When Y2Cu2Ga (space group Immm, orthorhombic) is calculated with DFT-PBEsol, the V/N is 19.0 Å3/atom.

We ran PET-MAD-S 1.6 (machine-learned potential) on InZr5N4 (space group C2/m, monoclinic) and found that its V/N is 15.1 Å3/atom.

We ran DFT-r2SCAN on ordered AlP0.625As0.375 (space group Pm, monoclinic) and found that its V/N is 21.4 Å3/atom.

As measured, LuVO4 (I41/amd) has a volume of 12.80 Å³/atom (298 K, diffraction). We ran DFT-PBEsol on scheelite-type lutetium vanadate and found that its V/N is 11.2 Å3/atom.

We ran DFT-HSE06 on Mg2La2Bi2O (space group I4/mmm, tetragonal) and found that its V/N is 24.3 Å3/atom.

When Nb8Ir (space group I4/mmm, tetragonal) is calculated with DFT-PBEsol, the V/N is 17.0 Å3/atom.

When CaHgSn (space group P63mc, hexagonal) is calculated with DFT-PBEsol, the V/N is 25.5 Å3/atom.

We ran MACE-MPA-0 (machine-learned potential) on TiNb2Ru6Al3 (space group Immm, orthorhombic) and found that its V/N is 14.7 Å3/atom.

We ran SevenNet-0 (machine-learned potential) on Mg4Zn2CoNiF16 (space group P-1, triclinic) and found that its V/N is 11.7 Å3/atom.

In experiments on AgIn5Se8 (P-42m), the volume is 27.86 Å³/atom (diffraction). We ran PET-OMAD-S+D3(BJ) (machine-learned potential) on AgIn5Se8 (space group P-42m, tetragonal) and found that its V/N is 26.3 Å3/atom.

We ran PET-MAD-S 1.6+D3(BJ) (machine-learned potential) on CuInSnSe4 (space group I-4, tetragonal) and found that its V/N is 26.1 Å3/atom.

When Sc2CoAl3 (space group P63/mmc, hexagonal) is calculated with DFT-PBEsol, the V/N is 16.2 Å3/atom.

We ran PET-OMat-S+D3(BJ) (machine-learned potential) on Al2BAs3 (space group Imm2, orthorhombic) and found that its V/N is 19.5 Å3/atom.

We ran DFT-HSE06 on ScMn2C2 (space group Fddd) and found that its V/N is 10.4 Å3/atom.

We ran DFT-HSE06 on BaPbZr2O6 (space group R3) and found that its V/N is 16.6 Å3/atom.

We ran MACE-MPA-0 (machine-learned potential) on CrTaC2 (space group P4/mmm, tetragonal) and found that its V/N is 10.0 Å3/atom.

We ran DFT-HSE06 on Zr2Al (space group Cmcm, orthorhombic) and found that its V/N is 20.5 Å3/atom.

We ran DFT-PBEsol on MnFe2B (space group I-4, tetragonal) and found that its V/N is 8.9 Å3/atom.

We ran DFT (LDA) on Nb4Co3 (space group P6/mmm) and found that its V/N is 13.9 Å3/atom.

When Y2PoTe (space group P4/mmm) is calculated with DFT-HSE06, the V/N is 30.1 Å3/atom.

When ordered Si0.75Ge0.25C (space group Amm2, orthorhombic) is calculated with DFT-r2SCAN, the V/N is 11.2 Å3/atom.

When Al3As2Sb (space group P63mc, hexagonal) is calculated with DFT-PBEsol, the V/N is 24.9 Å3/atom.

We ran DFT-HSE06 on K2GeI4 (space group Fmmm) and found that its V/N is 43.9 Å3/atom.

When Sn5CdTe6 (space group C2/m, monoclinic) is calculated with DFT-r2SCAN, the V/N is 31.6 Å3/atom.

When TiRu4Si2Ge (space group Pmmm, orthorhombic) is calculated with DFT-PBEsol, the V/N is 13.0 Å3/atom.

When Th4N2Bi2SO (space group C222, orthorhombic) is calculated with MACE-MPA-0 (machine-learned potential), the V/N is 23.1 Å3/atom.

When In3GaAs2P2 (space group Pmm2, orthorhombic) is calculated with MACE-MPA-0 (machine-learned potential), the V/N is 26.7 Å3/atom.

When ScAuSnS2Se (space group Cmcm, orthorhombic) is calculated with PET-MAD-S 1.6 (machine-learned potential), the V/N is 23.1 Å3/atom.

We ran SevenNet-l3i5 (machine-learned potential) on Hf5Fe4Pd (space group P4/mmm) and found that its V/N is 16.1 Å3/atom.

When BaZnS2 (space group P42/m, tetragonal) is calculated with MACE-MPA-0 (machine-learned potential), the V/N is 33.3 Å3/atom.

When MgZrRhGa (space group F-43m, cubic) is calculated with DFT-PBEsol, the V/N is 16.7 Å3/atom.

When Lu3Te2SeH3 (space group R32, rhombohedral) is calculated with PBEsol+D3(BJ), the V/N is 16.0 Å3/atom.